Simulation summary

| Formula | Symmetry | Case | Method | Remark | Theoretical bandgap energy [eV] | experimental value |
|---|---|---|---|---|---|---|
| bismuth tantalate | Pnc2 | - | r2SCANh | - | 4.42 | BiTaO4 (P-1): band gap = 3.06 eV (powder, UV-vis diffuse reflectance) |
| LuGaTeO6 | P312 | - | HSE06 | - | 5.17 | - |
| Br4Li2Mn | Cmmm | - | r2SCAN+rVV10 | - | 3.22 | - |
| LiRhRuI6 | P312 | no spin | r2SCAN+rVV10 | - | 0.55 | - |
| RuRh3B4 | P-6m2 | - | r2SCAN | - | 0.00 | - |
| Na3TaO4 | C2/c | - | HSE06 | - | 6.28 | - |
| LiMnTiI6 | P312 | - | r2SCAN+U+rVV10 | - | 1.33 | - |
| Pb6Al2Ge6O21 | P321 | - | r2SCAN+rVV10 | - | 3.20 | - |
| Co3HTa | P6_3/mmc | - | r2SCAN | - | 0.00 | - |
| BiCuOI2 | P4/nmm | - | HSE06 | - | 0.98 | - |
| Cr5CsS4Te4 | C2/m | - | PBE | - | 0.15 | - |
| AuBr3Rb | C2/m | - | HSE06 | - | 0.77 | - |
| KMgP | P4/nmm | - | HSE06 | - | 2.50 | - |
| CrGaO4Zn | Imma | - | r2SCAN+U | - | 3.06 | - |
| KNaPd2S4 | P2_1/m | - | r2SCAN+rVV10 | - | 1.11 | - |
| lithium orthovanadate | I-42m | - | DD-r2SCANH | - | 7.54 | Li3VO4 (Pmn21): optical gap = 3.87 eV (single crystal, UV-visible transmission edge) |
| CuP2S6Tl | R3 | - | DD-r2SCANH with spin-orbit coupling | - | 1.62 | - |
| thallium indium diselenide | I-4m2 | - | HSEsol | - | 1.47 | TlInSe2 (I4/mcm): band gap = 1.2 eV (indirect) |
| KBa2Nb3O10 | Amm2 | - | HSE06 | - | 2.89 | - |
| Pr3RuI3 | P21/m | - | r2SCAN | 4f levels left out | 0.13 | - |
| Li6AlN3 | C2/m | - | PBE | - | 2.49 | - |
| RbCr(CO3)(OH)2 | Cmcm | - | r2SCAN+U | - | 3.80 | - |
| BiOF | Pnma | - | HSE06 | - | 4.57 | BiOF (P4/nmm): band gap = 3.93 eV (powder, diffuse reflectance) |
| AlAuHf | F-43m | - | r2SCAN | - | 0.81 | - |
| delta-LiO5V2 | - | - | r2SCAN | - | 0.65 | - |
| Ba5I3SbSn | Cm | - | r2SCAN+rVV10 | - | 0.20 | - |
| ordered MnSe0.4S0.6 | R3m | - | HSE06 | - | 3.09 | - |
| cupric oxide | Cccm | - | PBEsol | - | 0.00 | - |
| sodium tellurate dihydrate | Fdd2 | - | r2SCAN+rVV10 | - | 3.79 | - |
| BaAuF7 | P-1 | - | HSE06 | - | 3.16 | - |
| GdLiPb | P6_3mc | - | r2SCAN | - | 0.00 | - |
| Ba2AlSbO6 | Fm-3m | - | HSE06 | - | 3.27 | - |